MgCdZn6O8 (P3m1), neutral Zn vacancy (site 1 of 2), 32-atom cell | r2SCAN+rVV10 | net spin moment of the cell: 1.942 μB | largest spin moment on one atom: 0.400 μB
Fe3CoPtNi(110) surface (P4mm, no. 99), 7.5 Å thick layer | DFT-PBEsol | density of states within about 0.2 eV of the Fermi level: 0.957 states/eV per atom | largest spin moment on one atom: 2.967 μB
Sc4BBr3Cl2 (P-1, no. 2), substitutional iodine on the bromine site (IBr) (site 1 of 2), substituted fraction x = 1/9 | DFT (r2SCAN) | substitution energy: 0.87 eV
In3PAs2(10-10) surface (P-3m1, no. 164), 13.7 Å thick layer | HISS | calculated band gap: 0.00 eV; vs measured: bulk In3PAs2 (alloy, F-43m): band gap 0.7 eV (0 K, transmission edge and photoluminescence)
Ti2AlC MAX phase | vdW-DF | density of states within about 0.4 eV of the Fermi level: 0.409 states/eV per atom
CaMg5P4 (P-3m1, no. 164) | BEEF-vdW | calculated smallest direct gap: 2.107 eV
Ti4IrAu (P4/mmm, no. 123) | DFT-PBEsol | density of states within about 0.4 eV of the Fermi level: 0.608 states/eV per atom
LaZnGa3 (P-1, no. 2), neutral antisite lanthanum on the zinc sublattice (LaZn), 30-atom supercell, referenced to the pure elements | DFT (r2SCAN) | defect formation energy: 0.15 eV
BaAuCu (P-6m2), Cd substituting for Au, 1 in 8 | r2SCAN+SOC (remark: doubtful: it includes the strain energy of another functional's geometry) | substitution energy: 1.04 eV
VCr4Ir5 (P4/mmm, no. 123) | MACE-MPA-0 (machine-learned potential) | elastic constant C44: 169.2 GPa | Poisson's ratio (Hill average): 0.246
Ni3Sn (P6_3/mmc, no. 194), substitutional cobalt on the tin site (CoSn), substituted fraction x = 1/6 | r2SCAN-L (remark: doubtful: it includes the strain energy of another functional's geometry) | substitution energy: 1.28 eV
K2PtH4 (P42/mnm), (100) surface, 5.6 Å film | HISS | electron affinity: 1.22 eV